Crystal; Space group; Case; Theory; Remark; Result; measured
CsCl-type TlCl; -; -; rSCAN; -; mean atomic volume 28 Å³/atom; volume = 29.68 Å³/atom (diffraction)
TaWMoAl; F-43m; -; SevenNet-l3i5 (machine-learned potential); without LO-TO splitting; maximum zone-center phonon frequency (no LO-TO splitting) 285 cm^-1; -
Cd4Se2STe; Pmm2; -1.5% uniaxial strain along [100]; DFT (r2SCAN); -; CBM effective mass 0.10 mₑ; -
Y2GeMoS8; I-4m2; -; PET-OMat-S (machine-learned potential); -; formation energy per atom -1.0 eV atom⁻¹; -
FeMn2CSn; P4/mmm; -; DFT (PBEsol); -; magnetic moment per atom 0.6 μB per atom; -
stannite Cu2HgGeS4; I-42m; +1.5% biaxial strain in the (001) plane; DFT (r2SCAN); -; "energy relative to the unstrained structure 2.268 meV/atom; avg. in-plane stress (+ = tension) 1.207 GPa"; -
Ba2SrCaTi4O12; I4/mmm; biaxial ε_∥ = -1%, (110) plane; rigid-ion Morse (force field); -; "energy relative to the unstrained structure 2.748 meV/atom; avg. in-plane stress (+ = tension) -3.639 GPa"; -
Sc3AlN4; Cmmm; uniaxial strain ∥ [001]: +2%; DFT (LDA); doubtful: the gap is so narrow that the bands may be crossed or inverted; calculated bandgap 0.0 eV; -
FePS3; -; sheet; DFT (PBEsol); -; magnetic moment per atom 0.7 μB per atom; -
LiI; Fm-3m; at 3 GPa; HSE06@PBE; -; calculated minimum direct band gap 5.778 eV; LiI (Fm-3m) at ambient pressure: band gap = 5.9 eV
BiSb5Se3Te6; -; sheet, uniaxial strain ε_xx = -0.75%, x ∥ shortest lattice vector; revPBE+D3(BJ); doubtful: the k-points may have missed a band edge, or a crossing of bands; hole conductivity effective mass (directional harmonic mean) 0.364 mₑ; -
Ge2ZrTiO6; Fm-3m; -; DFT (PBEsol); -; "lowest optical-branch frequency at the BZ center (negative for an imaginary mode) -259.0 cm^-1; mean clamped-ion dielectric constant 9.050; direction-averaged n(0) 3.008; refractive index difference n_e − n_o 0.000"; -